Within GFN1-xTB (tight binding), AlGa5In2N8 (No. 8) (+4.5% biaxial strain in the (100) plane) is found to have a cell volume per atom of 14.7 Å3/atom. Within PBE, Ag2FBr (No. 129) (remark: doubtful) is found to have a cell volume per atom of 21.2 Å3/atom. Within PET-OMAD-S (machine-learned potential), AlInN2 (No. 8) (+1.2% biaxial strain in the (100) plane) is found to have a cell volume per atom of 13.0 Å3/atom. ZnAgMg2 (No. 225) was studied in PET-OMAD-S (machine-learned potential), where its cell volume per atom equals 17.4 Å3/atom. silver(III) oxide (No. 43) was studied in PBEsol, where its cell volume per atom equals 12.3 Å3/atom. Measurements on it find a volume of 12.36 Å³/atom (diffraction). Within PET-MAD-S 1.6 (machine-learned potential), Zn2InAl3O8 (R-3m) (at 4 GPa) is found to have a cell volume per atom of 10.0 Å3/atom. Within PBE, Al3PAs2 (No. 119) is found to have a cell volume per atom of 22.7 Å3/atom. Within PBE+D3(BJ), rock-salt aluminum phosphide is found to have a cell volume per atom of 15.7 Å3/atom. V3In3N8 (No. 174) was studied in PBE, where its cell volume per atom equals 15.3 Å3/atom. Within PBEsol, CoRuSi4 (No. 123) is found to have a cell volume per atom of 13.5 Å3/atom. Within PBEsol, PbAgNiFe (No. 99) is found to have a cell volume per atom of 15.7 Å3/atom. Within PBEsol, Al2GaP2N (No. 44) is found to have a cell volume per atom of 16.7 Å3/atom. Within LDA, Al4Cu15 (No. 123) (+3% biaxial strain in the (001) plane) is found to have a cell volume per atom of 11.9 Å3/atom. Ba3C (No. 193) was studied in PBE, where its cell volume per atom equals 48.3 Å3/atom. delafossite CuAlO2 (R-3m) was studied in revPBE, where its cell volume per atom equals 10.6 Å3/atom. Experimentally, it has a volume of 10.04 Å³/atom (diffraction). VTa2C3 (No. 139) was studied in LDA, where its cell volume per atom equals 10.2 Å3/atom.